K3Ta2AsSe11 (Cc): theory against experiment

Volume: calculated: HSEsol 27.65 Å³/atom; LDA 25.52 Å³/atom; AM05 28.9 Å³/atom; revPBE+D3 26.27 Å³/atom; optB86b-vdW 27.48 Å³/atom; MS2 28.64 Å³/atom; r2SCAN 28.92 Å³/atom; r²SCAN+rVV10 27.6 Å³/atom; PBEsol 27.25 Å³/atom; HSE06 29.69 Å³/atom; PBE 30.1 Å³/atom; r²SCAN+D3 27.55 Å³/atom; BEEF-vdW 30.34 Å³/atom; PBE0 29.63 Å³/atom | expt.: 27.78 Å³/atom (diffraction)